With PBEsol, we obtain for Cu$_2$NiMoO$_6$ (R3, #146) a cell volume per atom of 10.2 Å³ per atom.
Calculations on carbon dioxide phase III (under an applied pressure of 2 GPa) with PBEsol+D3 yield a cell volume per atom of 11.8 Å³ per atom. In experiments on CO2 (Pa-3) at ambient pressure, the volume is 14.82 Å³/atom (150 K, diffraction).
With HSE12, we obtain for ScO2 (C2/m) (+2.4% biaxial strain in the (001) plane) a cell volume per atom of 10.7 Å³ per atom.
Calculations on Lu$_2$Sc$_6$SbAs$_7$ (Imm2, #44) (-2% [010] uniaxial strain) with SG4 yield a cell volume per atom of 20.7 Å³ per atom.
Calculations on Mg$_2$Y$_2$Pt$_3$ (R$\bar{3}$m, #166) with r²SCAN yield a cell volume per atom of 20.7 Å³ per atom.
Calculations on YPt2Ge2 (P4/nmm) (at 12 GPa) with CHGNet 0.3.0 (machine-learned potential) yield a cell volume per atom of 17.2 Å³ per atom.
With PET-MAD-S 1.6 (machine-learned potential), we obtain for Tl$_2$NbSCl$_5$ (I4mm, #107) a cell volume per atom of 27.4 Å³ per atom.
Calculations on LaAlSiO (P63mc) (at 2.5 GPa) with r²SCAN yield a cell volume per atom of 19.3 Å³ per atom.